Calculated properties

At the MACE-MPA-0 (machine-learned potential) level, calcite-type MnCO3 ([0001] axis strained uniaxially by -1%) shows an atomic volume of 10.9 Å³/atom. In experiments on unstrained MnCO3 (R-3c), the volume is 10.28 Å³/atom (diffraction).

According to DFT (PBEsol), Ag [Fm-3m] has an atomic volume of 16.7 Å³/atom. In experiments on it, the volume is 16.87 Å³/atom (diffraction).